Calculated properties

| compound | symmetry | system | theory | remark | result | lab value |
|---|---|---|---|---|---|---|
| CdHgSe2 | P3m1, no. 156 | +0.5% biaxial strain in the (0001) plane | GGA-PBEsol | - | volume 29 Å³/atom | - |
| KLiTa2O6 | R32, no. 155 | - | GGA-PBE | - | energy of formation -2.6 eV/atom | - |
| WO3 | Pm-3m | - | GW (G0W0@PBE) | - | calculated band gap 0.9 eV | WO3 (monoclinic, P21/c): band gap = 2.8 eV |
| ZrS2 | - | sheet | HSE | - | electron affinity 5.0 eV | - |
| W5MoN6 | P-6m2, no. 187 | at 20 GPa | GGA-PBE | - | density of states within about 0.4 eV of the Fermi level 0.496 states/eV per atom | - |
| double perovskite Rb2AgSbBr6 | - | on the lattice of K2AgSbBr6 | LAK | - | hole mass (harmonic mean over directions) 0.340 m_e | - |
| Sb2Se3 | Pnma, no. 62 | -3% uniaxial strain along [001] | PBE+D3(BJ) | - | longest distance from Se to its first shell of neighbours 2.785 Å; mean transverse strain 1.019 % | - |
| TiNiSi4 | F222 | at 20 GPa | GGA-PBEsol | - | density of states within about 0.2 eV of the Fermi level 0.537 states/eV per atom | - |
| rutile-type IrO2 | - | -3% uniaxial strain along [110] | optB88-vdW | - | calculated band gap 0.0 eV | unstrained IrO2 (rutile, P42/mnm): band gap = 0 eV (metallic, no gap) |
| CrTiNbN3 | P3m1, no. 156 | -1% biaxial strain in the (11-20) plane | GGA-PBEsol | - | lattice constant a 2.989 Å; lattice constant c 7.152 Å; density 6.989 g/cm³; mean distance to the nearest neighbour 2.066 Å; shortest distance from N to its first shell of neighbours 2.031 Å; longest distance from N to its first shell of neighbours 2.181 Å | - |
| Ni3Fe | I4/mmm, no. 139 | +2.4% biaxial strain in the (001) plane | GGA-PBEsol | - | lattice constant a 3.568 Å; lattice constant c 6.771 Å; density 8.935 g/cm³; mean distance to the nearest neighbour 2.459 Å; shortest distance from Ni to its first shell of neighbours 2.459 Å; longest distance from Ni to its first shell of neighbours 2.523 Å | - |
| TiNiGeSi | Pmn21 | - | GGA-PBE | - | density of states within about 0.2 eV of the Fermi level 0.328 states/eV per atom | - |
| monoclinic ZrO2 | P21/c | - | GGA-PBEsol | - | volume 12 Å³/atom | volume = 11.73 Å³/atom (298 K, diffraction) |
| Cs5AgSe3 | P-62m, no. 189 | - | GGA-PBE | - | density 3.898 g/cm³; mean distance to the nearest neighbour 3.203 Å; lattice constant a 9.633 Å; lattice constant c 5.351 Å; mean distance from the Cs site to its first shell of neighbours 3.677 Å | - |
| Hf3ZrO8 | C2/m, no. 12 | -3% biaxial strain in the (001) plane | DFT-LDA | doubtful | hole mass (harmonic mean over directions) 3.466 m_e | - |
| rock-salt InSb | Fm-3m, no. 225 | +0.5% biaxial strain in the (001) plane | GGA-PBEsol | - | lowest optical phonon at the zone centre (negative if imaginary) 101.9 cm⁻¹ | - |
| PbF4 | I4/mmm, no. 139 | - | DFT-LDA | - | calculated band gap 1.9 eV | - |
| Pd6Li6Zn2SnGe | Fmm2 | - | GGA-PBE | - | volume 15 Å³/atom | - |
| Er2Ni3Sn5 | Ibam, no. 72 | - | GGA-PBE | - | lattice constant a 10.35 Å; lattice constant b 12.54 Å; lattice constant c 6.339 Å | - |
| PtAu2CdZn4 | R-3m | - | GGA-PBEsol | - | density 12.95 g/cm³; mean distance to the nearest neighbour 2.635 Å; lattice constant a 4.432 Å; lattice constant c 21.78 Å; mean distance from the Pt site to its 8 nearest neighbours 2.639 Å | - |
| InTaSe4 | P2/m | - | MACE-MPA-0 (machine-learned potential) | doubtful: it includes the strain energy of another functional's geometry | energy of formation -0.5 eV/atom | - |
| CsCl-type NiAl | - | -0.8% biaxial strain in the (111) plane | EAM (force field) | without LO-TO splitting | top optical phonon 335 cm-1 | - |
| Sr2HfSnO6 | P4/mmm, no. 123 | at 2.5 GPa | PET-MAD-S 1.6 (machine-learned potential) | - | volume 13 Å³/atom | - |
| WS2 | - | free-standing 2D crystal, -2% biaxial strain in its plane | revPBE | - | energy relative to the unstrained cell 14.15 meV/atom; mean in-plane stress, positive in tension -3.746 N/m | - |